Calculated properties

NbRh5 (Cmmm), +2.4% biaxial strain in the (001) plane, other dimensions held by DFT-PBEsol → lowest optical phonon at the zone centre (negative if imaginary) 128.0 cm⁻¹
Ba2Ir2AgRhB4 (C222) by PET-OMat-S (machine-learned potential) → volume 18.2 Å³/atom
KGaGeSe$_4$ (I$\bar{4}$, No. 82) by PBEsol+D3(BJ) → mean electron mass 0.64 m_e
InGa$_3$Al$_2$N$_6$ (P$\bar{4}$m2, No. 115) by DFT (r2SCAN) → mean electron mass 0.23 m_e
Ba2Sr2AsSbBr2 (P2/m) by DFT-PBEsol → bulk modulus 26 GPa
Na$_2$ThP$_2$ (P$\bar{3}$m1, No. 164), +1.5% [0001] uniaxial strain by DFT (r2SCAN) → static permittivity 20.5
Zn$_3$CdO$_2$SeS (P1, No. 1) by DFT (r2SCAN) → highest zone-centre vibration of the computed cell 466.9 cm⁻¹, energy of mixing from Zn3CdO2S2 and Zn3CdO2Se2 in the C2 structure 4.085 meV/atom
CaZnBr$_2$ (R$\bar{3}$m, No. 166), lattice fixed to that of CaHgBr$_2$ by evGW0@r²SCAN → theoretical smallest direct gap 5.543 eV
Cs$_2$Na$_2$SeTe (P4mm, No. 99) by RS-DDH → theoretical band gap 3.53 eV
YSc2InN4 (I-4m2), -1.6% biaxial strain in the (001) plane by DFT (r2SCAN) → lattice constant a 4.587 Å, lattice constant c 9.401 Å, density 5.870 g/cm³, mean distance to the nearest neighbour 2.263 Å, shortest distance from Y to its first shell of neighbours 2.297 Å, longest distance from Y to its first shell of neighbours 2.430 Å
Ca2VO3 (C2/m) by DFT-PBEsol → net moment 0.00 μB/atom
BeIn2SiN4 (I-42m) by rSCAN → theoretical band gap 1.75 eV
thallium hexafluorophosphate (TlPF$_6$) (R$\bar{3}$, No. 148), lattice fixed to that of TlAsF$_6$ by r²SCAN+SOC → theoretical smallest direct gap 6.361 eV
Cs2Pb2BrCl5 (Cm) by hybrid DFT (HSE06) → highest zone-centre vibration of the computed cell 217.9 cm⁻¹, energy of mixing from CsPbBr3 and CsPbCl3 in the Cmcm structure 0.166 meV/atom
indium phosphide (InP) (P$\bar{6}$m2, No. 187) by RPA@r²SCAN → energy of formation 0.13 eV/atom; vs experiment: InP (F-43m): formation enthalpy -88.7 kJ/mol, or -0.46 eV/atom (298 K)
barium trisulfide (BaS$_3$) (P$\bar{4}$2$_1$m, No. 113), (001) plane strained biaxially by +0.5% by MACE-MPA-0+D3(BJ) (machine-learned potential) → volume 25.4 Å³/atom; vs experiment: unstrained BaS3 (P21212): volume 24.16 Å³/atom (diffraction)